crystal & symmetry & functional & remark & result & experiment \\
\hline
Y₂Mo₄O₁₅ & P2₁/c & r²SCAN+D3 & D3 may have made this false & theoretical energy band gap 3.77 eV & band gap = 3.5 eV (monoclinic, powder, UV-vis diffuse reflectance) \\
Nd2Zr2O7 & Fd-3m & HSE06 & - & mean atomic volume 13.9 Å3/atom & volume = 13.86 Å³/atom (diffraction) \\
tetragonal spinel LiZnNbO4 & P4322 & RPBE & - & theoretical E_g^dir 3.00 eV & - \\
Heusler Pd₂ZrAl & - & PBEsol & - & a-axis lattice constant 6.384 angstrom & a = 6.394 Å (polycrystal, powder X-ray diffraction) \\
γ-CuI & - & PBEsol & without LO-TO splitting & highest Γ-point phonon frequency 144 cm⁻¹ & highest zone-centre phonon = 133.3 cm⁻¹ (zinc blende (gamma), single crystal, 10 K, first-order Raman scattering) \\
MgO & Fm-3m & PBEsol & of the electrons alone, at long wavelengths & real part of the refractive index 1.80; optical birefringence 0.000 & refractive index = 1.73 (periclase, single crystal, visible) \\
MnPSe₃ & R-3 & rev-vdW-DF2 & - & a-axis lattice constant 6.349 angstrom; c-axis length 19.764 angstrom & a = 6.38, c = 20.023 Å (295 K, powder X-ray diffraction) \\
inverse Heusler Fe₂CoGa & - & MS2 & in its own antiferromagnetic order & net magnetic moment μ 0.00 μ_B/atom & Fe2CoGa (L2_1, Fm-3m): saturation moment per atom = 1.27 μB \\
K2CuNbS4 & Fddd & revPBE+D3 & - & mean atomic volume 24.8 Å3/atom & volume = 26.50 Å³/atom (diffraction) \\
CuSiO₃·H₂O & R-3 & PBE & - & elastic stiffness c33 155 GPa; elastic stiffness c44 38.4 GPa; elastic stiffness c66 38.0 GPa & - \\
Fe₂As & P4/nmm & OFR2 & - & mean atomic volume 13.1 Å3/atom & volume = 13.10 Å³/atom (diffraction) \\
sylvanite (AgAuTe₄) & - & AM05 & - & a-axis lattice constant 8.865 angstrom; b 4.417 angstrom; c-axis length 10.108 angstrom; lattice parameter β 124.17 degrees & b = 4.478 Å (X-ray structure refinement, on the paper's own axes) \\
BaCuSF & P4/nmm & r²SCAN-L & - & mean atomic volume 19.0 Å3/atom & - \\
PbBrF & P4/nmm & r²SCAN+D4 & - & a-axis lattice constant 4.174 angstrom; c-axis length 7.634 angstrom & a = 4.188, c = 7.605 Å (tetragonal) \\
K₂Mo₂O₇ & P-1 & LDA & - & ε(0) 11.5 & static permittivity = 7.5 (triclinic, ceramic, at microwave frequency) \\
spinel HgCr₂Se₄ & - & r²SCAN, corrected for spin-orbit coupling & - & formation energy -0.71 eV/atom & - \\
geikielite (MgTiO₃) & R-3 & LAK & - & G_iso 96.3 GPa; effective isotropic Young modulus Y 245 GPa; isotropic Poisson's ratio 0.271; elastic stiffness c11 346 GPa; elastic stiffness c12 141 GPa; elastic stiffness c13 89.4 GPa & - \\
calcite-type VBO₃ & - & revTPSS & - & net magnetic moment μ 0.40 μ_B/atom & saturation moment per atom = 0.362 μB (single crystal, static magnetisation) \\
tetragonal BaC₂ & I4/mmm & r²SCAN+D4 & - & a-axis lattice constant 4.363 angstrom; c-axis length 7.229 angstrom & a = 4.4, c = 7.06 Å (C11 type) \\
KZn4(BO3)3 & P2/c & revTPSS & - & formation energy -1.89 eV/atom & - \\
cubic perovskite KNiF₃ & - & r²SCAN & in its own antiferromagnetic order & net magnetic moment μ 0.00 μ_B/atom & - \\
BaMgF₄ & Cmc2₁ & r²SCANh & - & a-axis lattice constant 4.117 angstrom; b 14.452 angstrom; c-axis length 5.808 angstrom & a = 4.121, b = 14.488, c = 5.815 Å (150 K, diffraction, on the paper's own axes) \\
cubic Laves phase HfCo₂ & - & HSE06 & - & formation energy -0.17 eV/atom & formation enthalpy = -118 kJ/mol, or -0.408 eV per atom (by direct synthesis calorimetry) \\
CsGdCdSe₃ & Cmcm & r²SCAN+D4 & - & spin magnetic moment of Gd 6.99 μB & - \\